wurtzite GaN in P63mc, +1.5% shear strain between [1-100] and [0001]
functional: PBE
E(ε) − E(0): 0.749 meV per atom
σ_shear: 1.344 GPa

ScAgTi2O6 in I-42m
functional: PBE
calculated E_gap: 1.5 eV

As2 Mg3 O2 Sn2 in I4/mmm, tetragonal
functional: PBEsol
mean atomic volume: 18 Å³/atom

3C-carborundum in F-43m, cubic, (001) plane strained biaxially by -1%
functional: PET-MAD-S 1.6 (machine-learned potential)
E(ε) − E(0): 2.579 meV per atom
⟨σ_∥⟩ (tension positive): -4.049 GPa

Fe6 Si1 Zn1 in P2/m, monoclinic, uniaxial [100] strain of -0.8%
functional: PBE
longest center-to-vertex distance in the Zn coordination polyhedron: 3.026 Å
mean transverse strain ε_trans: 0.156 %

C4 Hf3 Mo3 Si2 in P-3m1, trigonal
functional: SevenNet-l3i5 (machine-learned potential)
stiffness matrix element C44: 120.9 GPa

C2 Hf1 Nb1 in P4/mmm, tetragonal, (001) plane strained biaxially by +4.5%
functional: PET-OMat-S (machine-learned potential)
remark: without LO-TO splitting
ω_max(Γ): 622 cm⁻¹

H2 Nb1 Sc1 in Pmmm, orthorhombic, uniaxial [100] strain of +1.6%
functional: PBE
mean density of states in a window of roughly ±0.2 eV centred on E_F: 0.477 states/eV per atom
average band velocity magnitude at E_F: 3.107 10⁵ m/s
E(ε) − E(0): 1.828 meV per atom
uniaxial stress σ (positive in tension): 3.124 GPa

θ-Al2Cu, P = 9 GPa
functional: PBEsol
mean density of states in a window of roughly ±0.2 eV centred on E_F: 0.319 states/eV per atom
intraband plasma frequency ω_p (isotropic average): 8.720 eV
unscreened plasma energy in the basal plane: 8.512 eV
c-axis unscreened plasma energy: 9.120 eV
⟨ρλ⟩ (orientational average): 7.603 10⁻¹⁶ Ω m²
bulk resistivity × MFP, basal plane: 8.191 10⁻¹⁶ Ω m²

HfTaNbN3 in Imm2
functional: SevenNet-0 (machine-learned potential)
mean atomic volume: 11 Å³/atom

ordered Sn0.5Ge0.25Si0.25 in R3m, rhombohedral
functional: GFN1-xTB (tight binding)
mean atomic volume: 28 Å³/atom

Fe1 Ir2 Ni1 in P4/mmm, tetragonal
functional: PBE
remark: not the ground state; doubtful
magnetic moment per atom: 0.4 Bohr magnetons per atom

indium monoantimonide-I
functional: PBE
ρ_calc: 5.397 g/cm^3
mean nearest-neighbour distance: 2.870 Å
a: 6.628 Å
mean In-site bond distance (CN = 4): 2.870 Å
observed: density = 5780 kg/m³ (zincblende, 298 K), a = 6.479 Å (zincblende)

In6PAs2Sb3 in Cm, +1% biaxial strain in the (100) plane
functional: optB88-vdW
mean density of states in a window of roughly ±0.4 eV centred on E_F: 0.443 states/eV per atom

ordered In0.5Ga0.5S, 2D form, under an in-plane biaxial strain of -2%
functional: PBE
E(ε) − E(0): 7.573 meV per atom
mean in-plane stress (σ_xx + σ_yy)/2 (negative in compression): -1.870 N/m

Au1 Li3 in Fm-3m, cubic
functional: r2SCAN+D4
remark: doubtful; without LO-TO splitting
ω_max(Γ): 469 cm⁻¹

Cs2 F6 In1 Na1 in Fm-3m, cubic
functional: PBEsol
lowest Γ-point phonon frequency excluding acoustic modes (imaginary reported as negative): 69.55 cm⁻¹
average high-frequency dielectric constant: 2.381
zero-frequency electronic refractive index (directional average): 1.543
birefringence n_∥ − n_⊥ relative to the optic axis: 0.000

TiPtSiGe in Pmn21, +2% uniaxial strain along [100]
functional: r2SCAN
longest center-to-vertex distance in the Ge coordination polyhedron: 2.707 Å
mean transverse strain ε_trans: -0.654 %

Mo2 N3 Zr1 in P6322, hexagonal
functional: PET-OMat-S (machine-learned potential)
remark: without LO-TO splitting
ω_max(Γ): 547 cm⁻¹

wurtzite gallium monophosphide, (11-20) plane strained biaxially by +4.5%
functional: PBEsol
lowest Γ-point phonon frequency excluding acoustic modes (imaginary reported as negative): 80.36 cm⁻¹

Cs2AuSbCl6 in P4/mmm, at 1 GPa
functional: PET-OMAD-S (machine-learned potential)
mean atomic volume: 29 Å³/atom

Ge2 Hf2 Ni1 Pt1 in P-4m2, tetragonal
functional: PBE
mean atomic volume: 18 Å³/atom

ordered Hf0.75Zr0.25S2 in P-3m1, trigonal
functional: rVV10
ρ_calc: 5.361 g/cm^3
mean nearest-neighbour distance: 2.574 Å
a: 3.677 Å
c: 23.37 Å
mean Zr-site bond distance (CN = 6): 2.583 Å

Ni1 O6 Y3 in Cmc21, orthorhombic
functional: PBE+U
a: 8.882 Å
lattice constant b: 11.14 Å
c: 5.426 Å

ordered Mg0.75Zn0.25O in P4/mmm, tetragonal
functional: PBEsol
static dielectric constant κ: 13

Ga2 In1 Sb3 in P3m1, trigonal
functional: PBEsol
ρ_calc: 5.601 g/cm^3
mean nearest-neighbour distance: 2.692 Å
a: 4.409 Å
c: 21.82 Å
mean Sb-site bond distance (CN = 4): 2.711 Å

InGaP2 in P3m1
functional: PBE0@PBE
calculated E_gap: 2.1 eV
observed: Ga0.5In0.5P (alloy, F-43m): band gap = 1.85 eV (direct)

Ge2 Nb1 Si6 Ti2 Zr1 in C2, monoclinic
functional: r2SCAN
mean atomic volume: 15 Å³/atom

BaSrTi2O6 in Pmm2, +2.25% uniaxial strain along [100]
functional: PBEsol
remark: doubtful
hole eff. mass (directional harmonic avg.): 1.145 m_0

ε-iron monosilicide in P213, cubic
functional: PBEsol
formation energy from the elements: -0.6 eV atom⁻¹
observed: formation enthalpy = -80.39 kJ/mol (298 K, calorimetry by Körber and Oelsen)

SnSiGe2 in Pmm2
functional: PET-OMAD-S (machine-learned potential)
mean atomic volume: 25 Å³/atom

F4 Pb1 Sr1 in P4/mmm, tetragonal
functional: PBEsol
formation energy from the elements: -3.1 eV atom⁻¹